IrCr$_{5}$ (P4/mmm, no. 123), at 4 GPa by MACE-MPA-0 (machine-learned potential) => V/N 12.2 Å^3/atom
Sr4Zn (I4/mmm) by DFT (LDA) => V/N 36.6 Å^3/atom
Ni$_{4}$PtPd$_{2}$Mn (P4/mmm, no. 123) by vdW-DF-cx => average DOS within approximately ±0.2 eV of the Fermi level 1.509 states/eV per atom, spin polarisation of the electronic states near the Fermi level -36.43 %, largest single-site spin moment (m$_{max}$) 3.450 Bohr magnetons
AgVHf (P4/nmm, no. 129) by DFT-HSE06 => lowest optical phonon frequency at Γ (imaginary shown as negative) 34.48 cm^-1
NiIrSr (Imma, no. 74), +1.6% uniaxial strain parallel to [100] by DFT-r2SCAN => V/N 17.9 Å^3/atom
Ba2Lu2O5 (Ima2) by TPSSh => calculated minimum direct energy gap 3.405 eV
Pt$_{2}$HfSe$_{6}$ (C2/m, no. 12) by r2SCAN+rVV10 => E$_{form}$ -0.77 eV per atom
ScB$_{2}$N$_{3}$ (P6$_{3}$/m, no. 176), constrained to the AlB$_{2}$N$_{3}$ lattice by r2SCAN+SOC => electron effective mass m* 0.73 m_e
trigonal UCu2P2 (P-3m1) by PBEsol+SOC => magnetization M 0.35 μB per atom
InGa$_{5}$N$_{6}$ (P2/m, no. 10), constrained to the Sc$_{5}$InN$_{6}$ lattice by DFT-r2SCAN (remark: doubtful: a control may not isolate what it is meant to, or may not be quite as described) => electron effective mass m* 0.21 m_e
V$_{2}$ErTl$_{3}$O$_{8}$ (P$\bar{3}$m1, no. 164) by DFT-HSE06 => magnetization M 0.21 μB per atom
C$_{8}$H$_{2}$Br$_{4}$O$_{4}$ (C2/m, no. 12) by rVV10 (remark: without LO-TO splitting) => highest phonon wavenumber at q = 0 (without LO–TO splitting) 2847 cm^-1
Ga$_{2}$CaSiO$_{6}$ (Cc, no. 9) by DFT-HSE06 => ρ 4.474 g/cm3, average nearest-neighbor distance 1.801 angstrom, unit cell dimension a 9.920 angstrom, lattice parameter b 8.796 angstrom, cell length c 5.379 angstrom, conventional unit-cell parameter β 106.2 °
LiK$_{2}$As (Cmcm, no. 63) by PET-MAD-S 1.6 (machine-learned potential) (remark: without LO-TO splitting) => highest phonon wavenumber at q = 0 (without LO–TO splitting) 500 cm^-1
Zr4N3 (Cmmm) by DFT-r2SCAN => longest N–neighbour distance in the first coordination sphere 2.300 angstrom
Cu6MnO8 (Fm-3m) by PBEsol+DMFT => max. long-lived d moment (PM state) 2.956 Bohr magnetons, instantaneous d-shell moment (maximum over sites) 3.136 Bohr magnetons
Ga$_{2}$B$_{3}$NSb$_{4}$ (R3m, no. 160) by MACE-MPA-0 (machine-learned potential) => V/N 18.8 Å^3/atom
SnIr$_{3}$La$_{4}$ (Pmm2, no. 25), at 3 GPa by PET-OMAD-S (machine-learned potential) (remark: doubtful: it relaxed to a cell whose proportions differ from the given one's by over 8%) => V/N 24.2 Å^3/atom
Pb2SnZnTe4 (R-3m) by OFR2 => average DOS within approximately ±0.2 eV of the Fermi level 0.055 states/eV per atom
MoTi$_{2}$Te$_{6}$ (C2/m, no. 12) by rVV10 => spin polarisation of the electronic states near the Fermi level -5.79 %, largest single-site spin moment (m$_{max}$) 0.640 Bohr magnetons
VBaO$_{2}$H (P4/mmm, no. 123), constrained to the SrVO$_{2}$H lattice by DFT-HSE06 => magnetization M 0.00 μB per atom
Cs$_{2}$N$_{3}$Cl (P4/mbm, no. 127) by DFT-r2SCAN => V/N 26.2 Å^3/atom
Cd$_{3}$BeSeTe$_{3}$ (Amm2, no. 38) by DFT-r2SCAN => E$_{form}$ -0.56 eV per atom
B2 MnNi (Pm-3m) by DFT-r2SCAN => V/N 12.5 Å^3/atom [experiment: volume 13.23 Å³/atom (diffraction)]